- C15 ZrCo₂: EAM (force field) volume 13.9 Å³/atom; vs experiment: volume 13.89 Å³/atom (diffraction)
- Fe1 Mo2 Ni1 Ta2 (space group #12): EAM (force field) shear modulus (Hill average) 69.67 GPa, Young's modulus (Hill average) 185.9 GPa, highest zone-centre vibration of the computed cell 370.8 cm⁻¹, energy of mixing from Ta2Fe3Ni and Ta2Mo3Ni in the R-3m structure 9.873 meV/atom, Poisson's ratio (Hill average) 0.335, longitudinal speed of sound in a polycrystal 4.795 km/s
- Cs2CoCl4F2 (space group I4/mmm): LDA+U density of states within about 0.4 eV of the Fermi level 0.481 states/eV per atom, spin polarisation near the Fermi level 36.01 %, largest spin moment on one atom 2.801 μB
- Hf1 K2 O6 Te1 (space group #225), -2.4% uniaxial deformation along [001]: B3PW91 calculated smallest direct gap 4.674 eV
- tetrataenite (NiFe), uniaxial ε_[100] = +3%, ε_⊥ = 0: PBEsol+DMFT largest lasting moment of a d shell in the paramagnet 2.337 μB, largest instantaneous moment of a d shell 2.642 μB
- Bi2 Cu1 O6 Ru1 (space group #146): SevenNet-l3i5 (machine-learned potential) (remark: not the ground state; without LO-TO splitting) top optical phonon 540 cm-1
- C4 Cd3 Mg5 (space group #215): GW (G₀W₀@HSE06) calculated band gap 0.75 eV
- CsAg2RhF6 (space group R-3), -0.8% uniaxial strain along [11-20]: r2SCAN lowest optical phonon at the zone centre (negative if imaginary) 41.10 cm⁻¹, mean electronic relative permittivity 2.909, long-wavelength refractive index (mean over directions) 1.706
- Ca4 Se5 Zn1 (space group #166): MACE-MPA-0 (machine-learned potential) shear modulus (Hill average) 14.12 GPa, Young's modulus (Hill average) 38.73 GPa, elastic constant C11 70.59 GPa, elastic constant C12 46.46 GPa, elastic constant C13 31.90 GPa, elastic constant C33 90.05 GPa
- In4AlSb3P2 (space group Cm): PET-OMAD-S (machine-learned potential) volume 29.4 Å³/atom
- Al1 Fe1 Ge1 (space group #129), shear strain of +2.25% between the [110] and [001] directions: PET-OMat-S (machine-learned potential) (remark: without LO-TO splitting) top optical phonon 343 cm-1
- Al1 Ir1 Mo2 Ru4 (space group #166): MACE-MPA-0 (machine-learned potential) lowest optical phonon at the zone centre (negative if imaginary) 96.55 cm⁻¹